First-principles data

Compound  Space group  Case  Theory  Calculated band gap [eV]  experimental value
HfO₈TiZr₂  Pm, no. 6  -0.75% biaxial strain in the (100) plane  DFT (PBE)  3.1  -
cubic lead hafnium oxide  -  -  B3LYP  4.0  PbHfO3 (perovskite, Pbam): band gap 3.4 eV (optical measurement)
dinickel silicide (Ni₂Si)  I4/mmm, no. 139  -  DFT (PBE)  0.0  Ni2Si (Pnma): band gap 0 eV (metallic, no gap)
CdMgO₃Zn  Cm, no. 8  +1% biaxial strain in the (001) plane  HSE06@PBE  2.3  -
C₂SiSn  P3m1, no. 156  -3% uniaxial strain along [0001]  HSE06@PBE  1.6  -
GeSiO4  P21  -3% uniaxial strain along [100]  HSE06@PBE  6.1  -
VSiC2  P3m1  -  rSCAN  0.0  -
Se₄SnV  -  nanosheet, +1% uniaxial strain in its plane, at right angles to a shortest lattice vector, other dimensions held  DFT (PBEsol)  0.0  -
AlGaIn₂Te₆  P1, no. 1  -  DFT (PBE)  0.6  -
CNNb₂  R3̄m, no. 166  -  DFT (r2SCAN)  0.0  -
GeInO₇SiY  P1, no. 1  +2% biaxial strain in the (001) plane  HSE06@PBE  4.7  -
AuBiS2  P3m1  at 6 GPa  DFT (LDA)  0.0  -